DFT results

When Bi2O3 (β, tetragonal, P-421c) is measured, the band gap is 2.58 eV. According to G₀W₀@r2SCAN, plus r2SCAN's shift by spin-orbit coupling, alpha-bismuth(III) oxide in P21/c (at the r2SCAN geometry) has a calculated least direct gap of 3.41 eV.

In experiments on RuAl (Pm-3m), the bulk modulus is 208 GPa. At the PET-OMAD, Reuss's bound at 300 K, on a structure that the potential relaxed and DFT didn't level, B2 ruthenium aluminide in Pm-3m shows a bulk modulus of 198 GPa.

At the DFT (PBEsol) level, intermetallic Pd2Al in Pnma shows an energy of formation of -0.85 eV/atom.

When CuSiO3·H2O (R-3) is measured, the formation enthalpy is -324.8 kcal/mol for CuSiO3(H2O) (dioptase). According to vdW-DF-cx, CuSiO3·H2O in R-3 has an energy of formation of -1.56 eV/atom.

According to rev-vdW-DF2, chalcopyrite zinc silicon phosphide has an elastic constant C33 of 135 GPa, an elastic constant C44 of 70.6 GPa and an elastic constant C66 of 68.6 GPa.

When Pt3Fe (Pm-3m) is measured, the ordered moment is 3.3 μB (for Fe, neutron diffraction). At the r2SCAN meta-GGA level, L12 Pt3Fe shows a spin moment of Fe of 3.61 μB and a spin moment of Pt of 0.16 μB.

Experimentally, ZrW2O8 (P213) has a bulk modulus of 72.5 GPa (cubic). According to BLYP, cubic zirconium tungstate in P213 has a bulk modulus of 84 GPa.

When Zr5Sn3 (P63/mcm) is measured, the formation enthalpy is -569.6 kJ/mol (direct synthesis calorimetry). According to optB88-vdW, intermetallic Zr5Sn3 in P63/mcm has an energy of formation of -0.55 eV/atom.

According to B3LYP, t-sodium thiophosphate (remark: the highest polar mode's) has a TO phonon at Γ of 550 cm⁻¹.

Experiment gives ZnMn2O4 (I41/amd) a highest zone-centre phonon of 679 cm⁻¹ (tetragonal spinel, ceramic, 300 K, micro-Raman scattering). At the revPBE level, spinel zinc manganite (remark: without LO-TO splitting) shows a top optical phonon of 626 cm-1.

At the vdW-DF3-opt2 level, half-Heusler SnPtMn shows an energy of formation of -0.27 eV/atom.

When As4S3 (Pnma) is measured, a = 11.21, b = 9.9, c = 6.58 Å (diffraction, on the paper's own axes). At the BEEF-vdW level, dimorphite (tetraarsenic trisulfide) in Pnma shows a lattice constant a of 9.767 Å, a lattice constant b of 9.036 Å and a lattice constant c of 10.811 Å.